Computed values

We ran PBEsol+DMFT on Nb2GaP (space group R-3m) and found that its calculated band gap is 0.00 eV.
When Sn₆Si₃Ge (space group R3m) is calculated with PBE0, the calculated band gap is 0.77 eV.
When L21 FeCo₂Ga (+1.6% biaxial strain in the (001) plane) is calculated with DFT-LDA, the calculated band gap is 0.00 eV. As measured, unstrained FeCo2Ga (Fm-3m) has a band gap of 0 eV (metallic, no gap).
When Si₅C₃Ge₂ (space group I4̄m2) (-1.6% biaxial strain in the (001) plane) is calculated with HISS, the calculated band gap is 0.00 eV.
We ran HSE06 hybrid DFT on lithium sodium molybdenum sulfide (LiNaMoS₄) (space group I4̄) and found that its calculated band gap is 2.34 eV.
We ran HSE06 hybrid DFT on Ca3Bi2 (space group P-3m1) (remark: doubtful: it relaxed to a cell whose proportions differ from the given one's by over 8%) and found that its calculated band gap is 1.03 eV.
We ran RS-DDH on magnesium orthotitanate (Mg₂TiO₄) (space group P3̄m1) (+4.5% shear strain between [1-100] and [0001]) and found that its calculated band gap is 7.25 eV.
We ran r2SCAN meta-GGA on MoRuCoSi3 (space group Pmm2) and found that its calculated band gap is 0.00 eV.
We ran HSE06 hybrid DFT on PbP₂O₆ (space group C2/m) and found that its calculated band gap is 5.62 eV.
We ran DFT-LDA on Mg3Mn3Se4Te2 (space group P3m1) (+2% biaxial strain in the (0001) plane) (remark: not the ground state) and found that its calculated band gap is 0.25 eV.
We ran HSE06 hybrid DFT on zinc yttrium silicide (Zn₂YSi₂) (space group P4/mmm) and found that its calculated band gap is 0.00 eV.
We ran DFT (PBEsol) on CaGeO₂S (space group P4mm) and found that its calculated band gap is 0.00 eV.